With GGA-PBEsol, we obtain for the (1 1 0) face of intermetallic FePt2Ni [Pmmm] (6.5 Å thick film) a surface energy γ of 2.03 J m⁻².
With GGA-PBE, we obtain for the (110) surface of Sc2InN3 [I4/mmm] (4.6 Å film) a valence band maximum below the vacuum level of 4.01 eV.
Calculations on the neutral point defect Va_O (site 2 of 8) in magnesium zinc oxide (MgZnO2) [P3m1] (calculated in a cell of 48 atoms) with GGA-PBE yield a calculated maximum gap around the Fermi energy of 1.955 eV and a calculated E_LUMO − E_HOMO of 1.955 eV. Experiment gives Mg0.5Zn0.5O (alloy) a band gap of 4.5 eV (film).
Calculations on barium titanium ruthenium oxide (Ba2TiRuO6) [P4/mmm] with SevenNet-0 (machine-learned potential) yield a polycrystalline shear modulus in the Voigt-Reuss-Hill approximation of 74.94 GPa, an E_VRH of 192.7 GPa, a C11 of 225.2 GPa, a C12 of 106.9 GPa, a C13 of 110.5 GPa and a C33 of 244.4 GPa.
With GGA-PBE, we obtain for the (100) surface of NiBiP [Pca21] (12.0 Å film) a N(E) within ~0.2 eV of EF of 0.390 states/eV per atom.
Calculations on the (1 1 0) face of galena (PbS) (10.6 Å thick film) with r²SCAN yield an electron affinity (EA) of 4.21 eV. Measurements on PbS (Fm-3m) find an electron affinity of 4.6 eV (300 K).
With LAK, we obtain for the (110) surface of TaP [I41md] (4.7 Å film) (remark: doubtful: it includes the strain energy of another functional's geometry) a surface energy γ of 1.91 J m⁻².
Calculations on tin silicide (SnSi4) [C2/m] with GGA-PBEsol yield an E_f of 0.08 eV/atom.
Calculations on the neutral point defect Hf_i in Hf2S4Se2Zr [C2/m] (27-site supercell, all Δμ = 0 relative to the elemental phases) with r2SCAN+D3(BJ) yield a ΔEf of -1.33 eV.
Calculations on the (11-20) surface of Na2PdC2 [P-3m1] (4.5 Å film) with GGA-PBE yield a valence band maximum below the vacuum level of 3.23 eV.
Calculations on Hf3Nb5C7N [Amm2] with r²SCAN yield an average distance between C and its 6 nearest neighbours of 2.259 Å.
Calculations on the point defect C_P (next to 3 Ba and 6 Li) in lithium barium phosphide (LiBaP) [P31m] (1/9 substitution) with r2SCAN+rVV10 yield an energy of substitution of 5.21 eV.
Calculations on tungsten nitride (WN) [P63mc] with GGA-PBEsol yield a lattice parameter a of 2.888 Å and a lattice constant c of 6.417 Å.
With GGA-PBEsol, we obtain for indium scandium oxide (InScO3) [C2/m] an E_f of -2.58 eV/atom.
Calculations on the (0 1 0) face of indium gallium sulfide (InGaS3) [Cc] (10.0 Å thick film) with GGA-PBEsol yield an average nearest-neighbor distance of 2.286 Å, a distance between the top and bottom atomic planes of the slab of 8.749 Å and a closest atom–atom distance of 2.115 Å.
Calculations on intermetallic CoFe [Pm-3m] with GGA-PBE yield a net magnetic moment μ of 2.22 μB/atom. As measured, CoFe (Pm-3m) has a saturation moment per atom of 2.42 μB (magnetization).